Simulation summary

Crystal	Space group	Theory	Remark	Result	measured
Sr2H2IBr	P4mm	HSE06	-	theoretical E_g (direct) 4.52 eV; theoretical electronic band gap E_g with SOC included 4.34 eV	-
double perovskite Pb2MgTeO6	Fm-3m	HSE06	-	theoretical E_g (direct) 4.22 eV; crystallographic density D_x 8.67 g cm⁻³; decomposition energy ΔE_d (compound minus competing phases) 25 meV/atom	-
cubic BaCl2	Fm-3m	r²SCAN+rVV10	-	theoretical E_g (direct) 5.98 eV	-
MnGe3Te4	Pm	HSE06	-	theoretical E_g (direct) 0.79 eV	-
InBF4	Cmcm	HSE06	-	theoretical E_g (direct) 5.46 eV	-
SnBr2	Pnma	HSE06	-	theoretical E_g (direct) 3.17 eV	band gap = 3.4 eV (powder, 300 K, diffuse reflectance)
LuAlF6	Fm-3m	PBE0	-	theoretical E_g (direct) 10.25 eV; crystallographic density D_x 4.28 g cm⁻³	-
KYO2	P63/mmc	HSE06	-	theoretical E_g (direct) 5.87 eV	-
rocksalt MgSe	Fm-3m	HSE06	-	theoretical E_g (direct) 3.59 eV	MgSe (zincblende, F-43m): band gap = 4.0 eV
InSnSbO6	P312	HSE06	-	theoretical E_g (direct) 3.09 eV	-
scheelite-type AgTcO4	I41/a	HSE06	-	theoretical E_g (direct) 2.76 eV	-
PrYCl6	P-6	r²SCAN+rVV10	4f levels left out	theoretical E_g (direct) 4.70 eV	-
AsH3	R3m	r2SCAN	-	theoretical E_g (direct) 4.36 eV	-
Cs3Ag3As2	R-3m	HSE06	-	theoretical E_g (direct) 2.11 eV	-
Sr2GeSe4	Ama2	HSE06	-	theoretical E_g (direct) 2.70 eV	band gap = 2.0 eV (optical)
InCl	Fm-3m	HSE06	-	theoretical E_g (direct) 1.92 eV	-
CsAu2F7	Cc	HSE06	-	theoretical E_g (direct) 4.14 eV	-
CsBi(SO4)2	R-3	HSE06	-	theoretical E_g (direct) 6.00 eV	-
BiAsO3	P41	r2SCAN	-	theoretical E_g (direct) 3.01 eV	-
BaLa2O4	Pnma	HSE06	-	theoretical E_g (direct) 4.61 eV	-
TlAuCl4	P4/mcc	HSE06	-	theoretical E_g (direct) 1.97 eV	-
Ga3AsS3	Pmn21	HSE06	-	theoretical E_g (direct) 2.00 eV	-
CsCl-type KH	Pm-3m	HSE06	-	theoretical E_g (direct) 4.71 eV	-
α-GaAsO4	P3121	HSE06	-	theoretical E_g (direct) 5.54 eV; crystallographic density D_x 4.03 g cm⁻³; decomposition energy ΔE_d (compound minus competing phases) -87 meV/atom	density = 4.2 g/cm³ (hexagonal)
ErTeI	Pmmn	HSE06	4f levels left out	theoretical E_g (direct) 1.90 eV	-
Zn2Al3Sb3Se2	Imm2	HSE06	-	theoretical E_g (direct) 1.56 eV; crystallographic density D_x 4.54 g cm⁻³; decomposition energy ΔE_d (compound minus competing phases) 19 meV/atom	-
MgGe(PO4)2	C2/m	r2SCAN	-	theoretical E_g (direct) 4.43 eV	-
Li2Ba4Cd3P6	Cmcm	HSE06	-	theoretical E_g (direct) 1.13 eV	-
LiSrSb	Pnma	HSE06	-	theoretical E_g (direct) 1.17 eV	-
ordered Ba0.5Ca0.5F2	Cmc21	HSE06	-	theoretical E_g (direct) 8.47 eV	-
Li2PbSiO4	I-42m	HSE06	-	theoretical E_g (direct) 4.56 eV	-
rock-salt LiBr	Fm-3m	r2SCAN	-	theoretical E_g (direct) 5.87 eV	optical gap = 7.2 eV (lowest absorption peak)